| Crystal | Space group | Functional | Remark | Volume [Å³/atom] | expt. |
|---|---|---|---|---|---|
| Ga2RuSc6 | P-62m, no. 189 | GGA-PBEsol | - | 20.1 | - |
| FeCo4Pd5PtCu | Pm | HSE | doubtful: the cell isn't fully relaxed | 14.1 | - |
| ordered MnAl0.5Ga2.5 | C222, no. 21 | GGA-PBEsol | - | 13.8 | - |
| Al3Ga2Hf | P-4m2, no. 115 | GGA-PBEsol | - | 17.6 | - |
| AlGa2Fe6 | C2/m, no. 12 | SevenNet-l3i5 (machine-learned potential) | - | 12.5 | - |
| Ni4Fe3Mn3 | P4/mmm, no. 123 | PET-OMat-S (machine-learned potential) | - | 11.1 | - |
| NiY6Ge2 | P-62m, no. 189 | OFR2 | - | 24.3 | - |
| Au2La3Si4 | C2/m, no. 12 | GGA-PBEsol | - | 22.1 | - |
| Sr2Ir | Fm-3m | r²SCAN+D3(BJ)-ATM | - | 30.8 | - |
| Sc2Te3 | R-3, no. 148 | HSE | - | 30.4 | Sc2Te3 (Fddd): volume 29.41 Å³/atom (298 K, diffraction) |
| Zr5Te4 | I4/m, no. 87 | r²SCAN | - | 25.4 | volume 24.74 Å³/atom (293 K, diffraction) |
| VMn2Zr | P4/mmm, no. 123 | MACE-MPA-0 (machine-learned potential) | - | 13.9 | - |